| Compound | Space group | System | Functional | Remark | Result | experiment |
|---|---|---|---|---|---|---|
| GdAg₂ | No. 139 | - | BLYP | - | Gd spin magnetic moment m_s 6.94 μ_B | - |
| FeSi₂ (iron disilicide) | No. 64 | - | r²SCAN+D3 | - | Fe spin magnetic moment m_s 0.00 μ_B | - |
| rock-salt niobium carbide | No. 225 | - | HSE06+D3 | - | lattice constant a 4.409 Å | a = 4.469 Å (NaCl type, 293 K) |
| CsAg5Te3 | P42/mnm | - | PBE | - | lattice constant a 14.888 Å; unit-cell parameter c 4.644 Å | a = 14.672, c = 4.601 Å (diffraction) |
| antifluorite lithium selenide | No. 225 | - | HSEsol | - | average volume per atom 17.4 Å3/atom | volume 18.05 Å³/atom (diffraction) |
| wolframite-type magnesium molybdate | No. 13 | - | r²SCAN+rVV10 | - | heat of formation -2.53 eV atom⁻¹ | MgMoO4 (C2/m): formation enthalpy -329.9 kcal/mol (298 K) |
| Ca2AlNbO6 | P21/c | - | revPBE+D3 | - | lattice constant a 5.360 Å; length of lattice vector b 5.431 Å; unit-cell parameter c 9.303 Å; beta 125.06 deg | a = 5.378, b = 5.415 Å (X-ray powder diffraction, on the paper's own axes) |
| Cs₂Ba₃(P₂O₇)₂ | No. 19 | single point on the r2SCAN geometry | r²SCANh | - | computed minimum direct band gap 6.38 eV | - |
| K2CuGa3Se6 | C2/c | - | r2SCAN | - | lattice constant a 11.057 Å; length of lattice vector b 11.091 Å; unit-cell parameter c 20.827 Å; beta 97.60 deg | - |
| CeAl2 | Fd-3m | - | vdW-DF2 | - | total magnetic moment per atom 0.36 Bohr magnetons per atom | - |
| Pb₄V₂O₄(Se₂O₅)(SeO₃)₄ | No. 43 | single point on the r2SCAN geometry | CAM-B3LYP | - | computed minimum direct band gap 6.65 eV | - |
| rutile magnesium fluoride | No. 136 | - | BEEF-vdW | - | polycrystalline shear modulus G 50.6 GPa; aggregate Young's modulus 128 GPa; effective isotropic Poisson ratio 0.262; single-crystal elastic constant C11 124 GPa; single-crystal elastic constant C12 76.1 GPa; single-crystal elastic constant C13 54.5 GPa | shear modulus 53.9 GPa, Young's modulus 114 GPa (298 K, Irtran 1), Poisson's ratio 0.28 (298 K), C11 137 GPa (tetragonal, single crystal, 298 K), C12 88 GPa (single crystal), C13 62 GPa (single crystal) |
| Ca4PrO(BO3)3 | Cm | - | PBE0 | of the electrons alone, at long wavelengths | refractive index (RI) 1.70; birefringence 0.0320 | - |
| alpha-antimony telluride | - | - | r²SCAN+D4, Reuss's bound, as under hydrostatic pressure | - | B_0 25 GPa | bulk modulus 40 GPa (equation of state with B' = 4.0) |
| siderite (iron carbonate) | - | - | HSEsol, Reuss's bound, as under hydrostatic pressure | - | B_0 125 GPa | bulk modulus 123.7 GPa (siderite) |
| KTP-type thallium titanyl phosphate | - | - | B3LYP | - | computed bandgap energy 4.49 eV | - |
| ZnCo2O4 | Fd-3m | - | revTPSS | - | average volume per atom 9.5 Å3/atom | - |
| Ag₄V₂O₇ (silver pyrovanadate) | No. 61 | - | PBE | it relaxed far from the starting structure | lattice constant a 11.523 Å; length of lattice vector b 15.100 Å; unit-cell parameter c 18.939 Å | - |
| PbCl2-type thorium disulfide | No. 62 | - | LDA | - | heat of formation -2.11 eV atom⁻¹ | formation enthalpy -626.3 kJ/mol (298 K) |
| antifluorite sodium selenide | No. 225 | - | RPBE | - | heat of formation -1.04 eV atom⁻¹ | formation enthalpy -332.2 kJ/mol, or -1.148 eV/atom (powder, 298.15 K, aqueous solution calorimetry) |
| CaWO4 | I41/a | on the r2SCAN structure | CAM-B3LYP | - | computed bandgap energy 8.92 eV | - |
| Cs₂HgSe₂ | No. 55 | - | r2SCAN | - | heat of formation -1.05 eV atom⁻¹ | - |
| rhombohedral lanthanum aluminate | No. 167 | - | r²SCANh | - | computed bandgap energy 5.21 eV | band gap 5.6 eV (perovskite) |
| orthorhombic PdS2 | Pbca | - | BLYP | it relaxed far from the starting structure | computed minimum direct band gap 1.53 eV | - |
| Ti₂CS | No. 194 | - | rev-vdW-DF2 | - | polycrystalline shear modulus G 139 GPa; aggregate Young's modulus 334 GPa; effective isotropic Poisson ratio 0.203; single-crystal elastic constant C11 343 GPa; single-crystal elastic constant C12 101 GPa; single-crystal elastic constant C13 109 GPa | shear modulus 128 GPa (hexagonal MAX phase, polycrystal, 298 K, sound velocities), Young's modulus 316 GPa (polycrystal), Poisson's ratio 0.16 (211 MAX phase) |
| Ni2TiAl | Fm-3m | - | PBEsol | - | heat of formation -0.64 eV atom⁻¹ | - |
| YAu₂ | No. 139 | - | HSE06+D3 | - | average volume per atom 19.7 Å3/atom | - |
| Ba₂SmInTe₅ | No. 36 | - | revPBE | - | average volume per atom 39.2 Å3/atom | volume 35.76 Å³/atom (153 K, diffraction) |
| Sr₂SnSe₅ | No. 18 | - | PBE+D3 | - | lattice constant a 12.092 Å; length of lattice vector b 16.426 Å; unit-cell parameter c 8.521 Å | a = 12.028, b = 16.541, c = 8.611 Å (293 K, diffraction, on the paper's own axes) |
| CsYCdSe₃ | No. 63 | - | PBEsol | - | lattice constant a 4.219 Å; length of lattice vector b 15.847 Å; unit-cell parameter c 10.973 Å | a = 4.239, b = 15.819, c = 11.064 Å (153 K, diffraction, on the paper's own axes) |
| Mg3Al2Si3O12 | Ia-3d | - | revPBE+D3 | without LO-TO splitting | highest optical phonon frequency at Γ 1043 1/cm | - |
| TmNi₂B₂C (thulium nickel borocarbide) | No. 139 | - | PBE+D3 | - | longitudinal sound speed 6.00 km s⁻¹; transverse sound speed c_T 3.05 km s⁻¹; T_D 460 K | TmNi2B2C (phase not stated): Debye temperature 320 K (1.5 to 400 K, calorimetric, specific heat) |